With DFT-LDA, we obtain for CuBS2 in I-42d (-0.5% biaxial strain in the (001) plane) a calculated band gap Eg of 1.71 eV. In the lab, CuBS2 (I-42d) shows an optical gap of 3.61 eV (at an unstated temperature, by diffuse reflectance, on a powder).

With r2SCAN meta-GGA, we obtain for CoNi3Si8 in Pmmm (+2% biaxial strain parallel to (001)) a calculated band gap Eg of 0.00 eV.